Calculated properties

formula, space group, case, measured, method, remark, result
CuInTe2, No. 166, -, -, PBEsol, -, density of states within about 0.2 eV of the Fermi level 0.608 states/eV per atom; mean Fermi velocity 6.485 10⁵ m/s
ordered Cd0.1Zn0.9, No. 38, 10 GPa, -, PBEsol, -, density of states within about 0.2 eV of the Fermi level 0.211 states/eV per atom
ordered CuS0.5Se0.5, No. 187, 4 GPa, -, LDA, -, density of states within about 0.2 eV of the Fermi level 0.616 states/eV per atom; mean Fermi velocity 5.080 10⁵ m/s
NaNdBiI, No. 123, -, -, r²SCAN+rVV10, doubtful, density of states within about 0.2 eV of the Fermi level 1.108 states/eV per atom; mean Fermi velocity 1.378 10⁵ m/s; spin polarisation near the Fermi level 84.37 %
ZrSnSe4, No. 10, ε_biax = +3% in the (100) plane, -, PBE, "doubtful: the k-mesh, or the interpolation on it, may be too coarse", density of states within about 0.2 eV of the Fermi level 0.231 states/eV per atom
ScNbSb2Cl2, No. 187, -, -, PBE+D3(BJ), -, density of states within about 0.2 eV of the Fermi level 0.760 states/eV per atom
Fe3Co4Pt, No. 65, +2.4% [001] uniaxial strain, -, PBEsol, -, "density of states within about 0.2 eV of the Fermi level 0.660 states/eV per atom; spin polarisation near the Fermi level -50.55 %; largest spin moment on one atom 2.761 μB; energy relative to the unstrained cell 2.691 meV/atom; uniaxial stress, positive in tension 3.398 GPa"
fluorite-type Al2Cu, No. 225, -, "Al2Cu (I4/mcm): shear modulus = 41.4 GPa (4.2 K, ultrasonic pulse-echo), Young's modulus = 103 GPa", r²SCAN+rVV10, -, density of states within about 0.2 eV of the Fermi level 0.268 states/eV per atom; mean Fermi velocity 11.87 10⁵ m/s; shear modulus (Hill average) 64.32 GPa; Young's modulus (Hill average) 161.0 GPa; elastic constant C11 182.0 GPa; elastic constant C12 71.24 GPa